Calculations on GdMnSi (P4/nmm, no. 129) with r2SCAN, with independent particles yield an optical constant k of the film at 193 nm of 1.94, a film refractive index at 193 nm of 1.65 and a thickness giving an optical density (OD) of 3 at a wavelength of 193 nm of 56 nm.
With r²SCAN, we obtain for CuMn2O6 (P-31m) a magnetic moment of 0.33 μB/atom.
With r²SCAN, we obtain for monoclinic HfO2 (P21/c) a maximum phonon frequency ω_max at the Gamma point (no NAC) of 770 1/cm, a Raman scattering efficiency of the strongest peak in the 120–400 cm⁻¹ range of 38.2 10⁻⁹ per cm and steradian, an integrated intensity of the strongest Raman peak between 120 and 400 cm⁻¹ relative to the whole spectrum of 8 % and a total Raman efficiency S_tot in the 120–400 cm⁻¹ window without LO lines of 203.5 10⁻⁹ per cm and steradian. In experiments on it, the highest zone-centre phonon is 773 cm⁻¹ (Raman scattering).
With r²SCAN, we obtain for SnAsTe3 (R3m) a formation energy of -0.07 eV/atom.
With Boltzmann equation in PET-MAD, on a structure that the potential relaxed and DFT didn't, we obtain for MgSiN2 (Pna2_1, no. 33) (temperature: 300) a ratio of coherences' conductivity κC to total lattice thermal conductivity at room temperature (Boltzmann equation, machine-learned force field) of 0.69 %, a 4ph share of the total scattering rate of heat-carrying phonons at room temperature (phonon BTE with an ML potential) of 2.2 %, a Λ50 at room temperature (phonon BTE, MLIP) of 178.1 nm, an a-axis lattice thermal conductivity at room temperature (BTE, machine-learned potential) of 46.40 W m⁻¹ K⁻¹, a κL along b at room temperature (BTE, MLIP) of 49.54 W m⁻¹ K⁻¹ and a lattice thermal conductivity along [001] at room temperature obtained by solving the BTE with MLIP force constants of 49.48 W m⁻¹ K⁻¹.
Calculations on Sc2GeN (P63/mmc) with r2SCAN, harmonic yield a highest frequency in the r²SCAN phonon dispersion of 517 1/cm, a r2SCAN frequency of the softest cell-doubling mode (imaginary shown as negative) of 53 1/cm, a band-edge frequency ratio f_upper/f_lower of the first phononic bandgap calculated with r2SCAN (1 if no gap exists) of 1.19, an RMS displacement of Ge along one axis at 0 K (r2SCAN) of 0.0493 angstrom, an average vibrational frequency of Ge (r2SCAN) of 125 1/cm and an average force constant of the Ge atoms from the r2SCAN meta-GGA of 90 N/m.
Calculations on Ca6RuO8 (Fm-3m, no. 225) with HSE yield a highest Γ-point phonon frequency without LO–TO splitting (HSE06) of 577 1/cm, an integrated molar absorption coefficient of the strongest IR line at the HSE06 level of 4013 km/mol per formula unit, a HSE06 total integrated infrared absorption intensity per unit volume of 48.07 km/mol per Å³, a strongest IR line intensity normalized to the sum of all IR intensities, calculated with HSE06 of 40 % and a position of the strongest IR peak (HSE06) of 341 1/cm.
With PBEsol, with the gap widened to HSE06's, we obtain for SnSe2 (R-3m, no. 166) a high-frequency dielectric constant with the band gap corrected to the HSE06 value of 8.5 and a static relative permittivity εr with the bandgap opened to match HSE06 of 15.9.
With HSE06+D3, we obtain for kesterite AgCuZnSnSe4 a magnetic moment of 0.00 μB/atom.
Calculations on PbTeO3 (P41) with a photodiode's simulation (drift-diffusion, with HSE06's gap and AMSET on r2SCAN's bands) yield a photodiode f_3dB of 0.81 GHz, a bandwidth-efficiency product (BEP) of 0.81 GHz, a saturation current density J_sat of 188.3 A/cm² and a quantum efficiency η at λ = 266 nm of 100 %.
Calculations on FeV3(PO4)6 (R3) with r2SCAN+U, from the elastic constants yield a compressional wave speed in the polycrystal of 6.36 km/s, a S-wave velocity VS of the polycrystalline aggregate of 3.83 km/s and a Debye temperature (TD) derived from the elastic tensor of 538 K.
Calculations on TaV3 (Fm-3m, no. 225) with GGA-PBEsol yield a formation energy of 0.05 eV/atom.